Simulation summary

MS1 run on MgIn₂GeN₄ (I4̄2m), -1.5% biaxial (100) strain at constant perpendicular cell length finished: calculated bandgap energy = 1.1 eV
HSE06 hybrid DFT run on Hg₂ZnSe₃ (P3m1) finished: calculated bandgap energy = 0.4 eV
HSE06 hybrid DFT run on rutile stannic oxide (P4₂/mnm) finished: calculated bandgap energy = 2.8 eV [measured: band gap = 3.6 eV (n-type)]
HSE06 hybrid DFT run on SrInF₆ (Fm3̄m) finished: calculated bandgap energy = 0.0 eV
HSE06+D3(BJ) run on GaTeI (P1̄) finished: calculated bandgap energy = 1.5 eV
HSE06 hybrid DFT run on SrCo2Al9 (P6/mmm) finished: calculated bandgap energy = 0.0 eV [measured: band gap = 0 eV (a metal, no gap)]
TASK run on Mg6GeO8 (Fm-3m) finished: calculated bandgap energy = 6.5 eV
HLE17 run on BeHgS₂ (Cm) finished: calculated bandgap energy = 1.8 eV
HISS run on Al3GaSi2O10 (Pnn2) finished: calculated bandgap energy = 7.5 eV
PBEsol+DMFT run on trimanganese silicide (Pm3̄m) finished: calculated bandgap energy = 0.0 eV [measured: Mn3Si (Fm-3m): band gap = 0 eV (a metal, no gap)]
HSE06 hybrid DFT run on Bi4SSe5 (C2/m) finished: calculated bandgap energy = 0.6 eV
WC run on HfAuCu₄ (F4̄3m), at 4 GPa finished: calculated bandgap energy = 0.0 eV
DFT (PBEsol) run on NaHF2 (Pnnm) finished: calculated bandgap energy = 7.1 eV
DFT-LDA run on MgAs2 (Pna21) finished: calculated bandgap energy = 1.0 eV
HSE06+D3 run on nitrogen(IV) oxide (Im3̄) finished: calculated bandgap energy = 4.6 eV
HISS+SOC run on Ta2GaC MAX phase (P63/mmc), +2.4% biaxial strain in the (0001) plane, other dimensions held finished: calculated bandgap energy = 0.0 eV
HSE06 hybrid DFT run on ordered Sn₀.₅Ge₀.₅Se₀.₅Te₀.₅ (P2₁/m), -1% [010] uniaxial strain (remark: doubtful: the step to a band edge, which was taken from another method's bands, may not hold here) finished: calculated bandgap energy = 0.7 eV
HSE06 hybrid DFT run on ordered ScTe₀.₅Se₁.₅ (P4̄m2) finished: calculated bandgap energy = 0.0 eV
HSE12 run on FrKBr₂ (R3̄m) finished: calculated bandgap energy = 5.5 eV
SCAN run on barium disulfide (I4/mcm), under biaxial strain of +1% in the (001) plane finished: calculated bandgap energy = 1.8 eV [measured: BaS2 (C2/c): band gap = 2.72 eV (nanostructure, diffuse reflectance)]
HSE06 hybrid DFT run on LaInGaSn (Pmmm) finished: calculated bandgap energy = 0.0 eV
RS-DDH run on Ca₂MgSe₃ (Immm) finished: calculated bandgap energy = 3.5 eV
HSE06 hybrid DFT run on Ba₂Sb (I4/mmm), -0.5% [110] uniaxial strain finished: calculated bandgap energy = 0.0 eV
r2SCAN meta-GGA run on SrLi2S2 (P-3m1) finished: calculated bandgap energy = 3.7 eV
HSE06 hybrid DFT run on V₃CN₂ (Amm2) finished: calculated bandgap energy = 0.0 eV
r2SCAN meta-GGA run on BiInSb2Se6 (Imm2) finished: calculated bandgap energy = 0.0 eV
HSE06 hybrid DFT run on Sb₂ScAlO₆ (R3m) finished: calculated bandgap energy = 4.4 eV
DFT (PBEsol) run on scheelite-type HfSiO4 (I41/a), +1.2% biaxial strain in the (110) plane finished: calculated bandgap energy = 4.8 eV [measured: unstrained HfSiO4 (amorphous): band gap = 6.0 eV]
DD-r2SCANH run on cesium magnesium tribromide (P6₃/mmc) finished: calculated bandgap energy = 7.0 eV
evGW@r2SCAN run on ordered Mg₀.₇₅Zn₀.₂₅O (Cmmm) finished: calculated bandgap energy = 6.9 eV
HSE06 hybrid DFT run on ordered Ge₀.₆₂₅Si₀.₃₇₅ (Pm), under biaxial strain of +3.6% in the (001) plane (remark: doubtful) finished: calculated bandgap energy = 0.4 eV
GFN1-xTB (tight binding) run on ordered Mo₀.₅W₀.₅Se₁.₇₅S₀.₂₅ (Cm) (remark: doubtful: it relaxed to a cell whose proportions differ from the given one's by over 8%) finished: calculated bandgap energy = 1.0 eV